formula & space group & case & method & remark & result & experiment \\
\hline
InGaAl2P4 & P3m1 & - & DFT-PBEsol & - & cell parameter a 3.921 Å; unit cell dimension c 12.94 Å; ρ 3.493 g cm⁻³; mean NN distance 2.385 Å & - \\
cubic potassium hexabromoselenate(IV) (K2SeBr6) & Fm-3m & - & DFT-PBEsol & - & cell parameter a 10.35 Å; ρ 3.812 g cm⁻³; mean NN distance 2.808 Å & a = 10.38 Å (K2PtCl6 type (J1_1)) \\
paraelectric LN & R-3c & - & DFT-PBEsol & - & cell parameter a 5.177 Å; unit cell dimension c 13.64 Å; ρ 4.654 g cm⁻³; mean NN distance 1.967 Å & a = 5.138, c = 13.499 Å (diffraction); LiNbO3 (R3c): density 4700 kg/m³, or 4.7 g/cm³ (single crystal, trigonal 3m) \\
orthorhombic Li4ZrS3O & Cmc21 & +1.6% uniaxial deformation along [100] & DFT-PBE & - & cell parameter a 9.932 Å; cell length b 8.790 Å; unit cell dimension c 7.371 Å; ρ 2.386 g cm⁻³; mean NN distance 2.169 Å; shortest O–neighbor distance in the first coordination shell 1.965 Å & - \\
monoclinic ordered Sc0.5In0.125Al0.375N & C2/m & +0.5% uniaxial deformation along [100] & DFT-PBE & - & cell parameter a 13.75 Å; cell length b 3.074 Å; unit cell dimension c 10.30 Å; ρ 4.768 g cm⁻³; mean NN distance 2.129 Å; shortest Al–neighbor distance in the first coordination shell 2.057 Å & - \\
orthorhombic ordered PbS0.5Se0.5 & Pmmm & - & DFT-PBE & - & cell parameter a 4.315 Å; cell length b 8.636 Å; unit cell dimension c 12.26 Å; ρ 7.643 g cm⁻³; mean NN distance 3.025 Å; minimum distance from Pb to any other atom 3.002 Å & - \\
monoclinic ordered W0.5Mo1.5N & Cm & biaxial ε∥ = -1.5%, (001) plane & DFT-r2SCAN & - & cell parameter a 9.002 Å; cell length b 4.181 Å; unit cell dimension c 8.535 Å; ρ 11.62 g cm⁻³; mean NN distance 2.100 Å; shortest Mo–neighbor distance in the first coordination shell 2.092 Å & - \\
monoclinic Cd6TeS3Se2 & Cm & biaxial ε∥ = -1%, (001) plane & DFT-r2SCAN & - & cell parameter a 15.72 Å; cell length b 4.263 Å; unit cell dimension c 10.32 Å; ρ 5.258 g cm⁻³; mean NN distance 2.594 Å; shortest S–neighbor distance in the first coordination shell 2.547 Å & - \\
tetragonal Y2CoO4 & I4/mmm & under 4 GPa pressure & DFT-PBEsol & - & cell parameter a 3.750 Å; unit cell dimension c 11.59 Å; ρ 6.131 g cm⁻³; mean NN distance 2.056 Å; ⟨dNN⟩ (Co site, 4-fold coordination) 1.875 Å & - \\
cubic cadmium(II) telluride & F-43m & - & DFT (LDA) & - & cell parameter a 6.423 Å; ρ 6.017 g cm⁻³; mean NN distance 2.781 Å & a = 6.48 Å (β, cubic), density 5.85 g/cm³ (cubic) \\
InGa4As4Sb & R3m & - & DFT-PBEsol & - & cell parameter a 4.134 Å; unit cell dimension c 50.67 Å; ρ 5.416 g cm⁻³; mean NN distance 2.488 Å & - \\
trigonal ordered Mg0.125Cd0.375Zn0.5O & P3m1 & biaxial ε∥ = +1.5%, (0001) plane & DFT-PBE & - & cell parameter a 3.448 Å; unit cell dimension c 22.13 Å; ρ 5.473 g cm⁻³; mean NN distance 2.036 Å; shortest Zn–neighbor distance in the first coordination shell 1.981 Å; distance from Zn to its farthest first-shell neighbor 2.073 Å & - \\
NbNiAs & Pnma & - & DFT-PBE & - & cell parameter a 6.334 Å; cell length b 3.736 Å; unit cell dimension c 7.308 Å & - \\
NiAs-type chromium(II) telluride & P63/mmc & biaxial ε∥ = -1%, (0001) plane & DFT-PBEsol & - & cell parameter a 3.989 Å; unit cell dimension c 5.965 Å; ρ 7.258 g cm⁻³; mean NN distance 2.743 Å; shortest Cr–neighbor distance in the first coordination shell 2.743 Å; distance from Cr to its farthest first-shell neighbor 2.982 Å & unstrained CrTe (hexagonal pyrrhotite structure, P63/mmc): a = 3.989, c = 6.224 Å \\
K2TaNbO6 & P4mm & - & DFT-r2SCAN & - & cell parameter a 3.983 Å; unit cell dimension c 8.086 Å; ρ 5.800 g cm⁻³; mean NN distance 2.109 Å & - \\
hexagonal Ru2B3 & P63/mmc & biaxial ε∥ = -1%, (0001) plane & DFT-PBEsol & - & cell parameter a 2.863 Å; unit cell dimension c 12.80 Å; ρ 8.575 g cm⁻³; mean NN distance 2.032 Å; shortest B–neighbor distance in the first coordination shell 1.827 Å; distance from B to its farthest first-shell neighbor 2.171 Å & unstrained Ru2B3 (P63/mmc): a = 2.905, c = 12.816 Å (neutron powder diffraction); unstrained Ru2B3 (hexagonal, P63/mmc): density 8.32 g/cm³ (theoretical density) \\
monoclinic Ti2WNiSi4 & Pm & biaxial ε∥ = -3%, (100) plane & DFT-PBEsol & - & cell parameter a 5.145 Å; cell length b 3.545 Å; unit cell dimension c 5.904 Å; ρ 6.982 g cm⁻³; mean NN distance 2.402 Å; shortest Ni–neighbor distance in the first coordination shell 2.303 Å & - \\
GaAl2As3 & P3m1 & +1% biaxial strain in the (11-20) plane & DFT-r2SCAN & - & cell parameter a 4.038 Å; unit cell dimension c 19.84 Å; ρ 4.163 g cm⁻³; mean NN distance 2.463 Å; shortest Ga–neighbor distance in the first coordination shell 2.465 Å; distance from Ga to its farthest first-shell neighbor 2.478 Å & - \\
cubic ordered Ga0.75Al0.25N & P-43m & -1% uniaxial deformation along [111] & DFT-PBE & - & cell parameter a 4.502 Å; ρ 5.319 g cm⁻³; mean NN distance 1.923 Å; shortest N–neighbor distance in the first coordination shell 1.897 Å; distance from N to its farthest first-shell neighbor 1.967 Å; mean transverse normal strain 0.170 % & - \\
orthorhombic AgCuFeO2 & Pnma & - & PBE+U & - & cell parameter a 8.544 Å; cell length b 3.057 Å; unit cell dimension c 10.27 Å & - \\
InScZnO4 & R3m & +0.8% biaxial strain in the (11-20) plane & DFT-PBEsol & - & cell parameter a 3.414 Å; unit cell dimension c 26.64 Å; ρ 5.399 g cm⁻³; mean NN distance 2.034 Å; shortest O–neighbor distance in the first coordination shell 1.962 Å; distance from O to its farthest first-shell neighbor 2.252 Å & - \\
orthorhombic scandium monogermanide (ScGe) & Cmcm & biaxial ε∥ = -1%, (100) plane & DFT-PBEsol & - & cell parameter a 4.000 Å; cell length b 9.908 Å; unit cell dimension c 3.705 Å; ρ 5.319 g cm⁻³; mean NN distance 2.643 Å; shortest Sc–neighbor distance in the first coordination shell 2.711 Å & ScGe (Cmcm): a = 4.007, b = 10.06, c = 3.762 Å (powder, diffraction, on the paper's own axes) \\
monoclinic W2MoS3Se3 & Cm & biaxial ε∥ = -0.75%, (001) plane & PBE+D3(BJ) & - & cell parameter a 16.59 Å; cell length b 3.193 Å; unit cell dimension c 6.522 Å; ρ 7.976 g cm⁻³; mean NN distance 2.442 Å; shortest S–neighbor distance in the first coordination shell 2.400 Å & - \\
rhombohedral ordered Ge0.7Si0.3 & R3m & +1.5% uniaxial deformation along [0001] & DFT-PBE & - & cell parameter a 4.003 Å; unit cell dimension c 49.82 Å; ρ 4.269 g cm⁻³; mean NN distance 2.447 Å; shortest Ge–neighbor distance in the first coordination shell 2.451 Å; distance from Ge to its farthest first-shell neighbor 2.521 Å & - \\
gamma-HFeO2 & Cmcm & under 10 GPa pressure & DFT-r2SCAN & not the ground state & cell parameter a 2.983 Å; unit cell dimension c 3.897 Å; shortest Fe–neighbor distance in the first coordination shell 1.971 Å; distance from Fe to its farthest first-shell neighbor 2.065 Å & HFeO2 (Cmcm): a = 3.06, b = 12.51, c = 3.87 Å (diffraction, on the paper's own axes) \\
orthorhombic silicon dioxide (SiO2) & Ima2 & biaxial ε∥ = +1%, (001) plane & DFT-PBEsol & doubtful & cell parameter a 10.09 Å; cell length b 8.602 Å; unit cell dimension c 5.119 Å & - \\
trigonal VAsBr & P3m1 & -2% uniaxial deformation along [1-100] & PBE+D3(BJ) & - & cell parameter a 3.284 Å; unit cell dimension c 6.094 Å; ρ 5.938 g cm⁻³; mean NN distance 2.495 Å; shortest As–neighbor distance in the first coordination shell 2.481 Å; distance from As to its farthest first-shell neighbor 2.482 Å & - \\
trigonal copper(I) aluminate (CuAlO2) & P3m1 & - & DFT-r2SCAN & - & cell parameter a 3.032 Å; unit cell dimension c 5.519 Å; ρ 4.630 g cm⁻³; mean NN distance 1.818 Å; minimum distance from Cu to any other atom 2.051 Å & CuAlO2 (rhombohedral, R-3m): density 5.104 g/cm³ (X-ray) \\
orthorhombic Pb2SbNbO6 & Amm2 & biaxial ε∥ = -1.2%, (001) plane & DFT-PBEsol & - & cell parameter a 7.988 Å; cell length b 6.040 Å; unit cell dimension c 6.633 Å; ρ 7.525 g cm⁻³; mean NN distance 2.021 Å; shortest Nb–neighbor distance in the first coordination shell 1.841 Å & - \\
trigonal Fe4Ta2O9 & P-3c1 & biaxial ε∥ = -0.75%, (0001) plane & DFT-PBE & - & cell parameter a 5.172 Å; unit cell dimension c 14.46 Å; ρ 7.231 g cm⁻³; mean NN distance 1.991 Å; shortest Ta–neighbor distance in the first coordination shell 1.921 Å; distance from Ta to its farthest first-shell neighbor 2.139 Å & unstrained Fe4Ta2O9 (trigonal corundum-derived, P-3c1): a = 5.232, c = 14.238 Å (296 K, powder XRD) \\
hexagonal-diamond Ge & P63/mmc & -0.5% uniaxial strain along [11-20] & DFT-PBEsol & - & cell parameter a 4.005 Å; unit cell dimension c 6.611 Å; ρ 5.269 g cm⁻³; mean NN distance 2.453 Å; shortest Ge–neighbor distance in the first coordination shell 2.453 Å; distance from Ge to its farthest first-shell neighbor 2.472 Å & Ge (P63/mmc): a = 3.986, c = 6.577 Å (nanostructure, synchrotron X-ray diffraction); unstrained Ge (diamond, Fd-3m): density 5.36 g/cm³ (293 K) \\
rhombohedral ordered Zr0.75Hf0.25O2 & R-3m & under 20 GPa pressure & DFT-PBEsol & - & cell parameter a 3.496 Å; unit cell dimension c 34.25 Å; ρ 7.974 g cm⁻³; mean NN distance 2.135 Å; shortest Zr–neighbor distance in the first coordination shell 2.142 Å; distance from Zr to its farthest first-shell neighbor 2.149 Å & - \\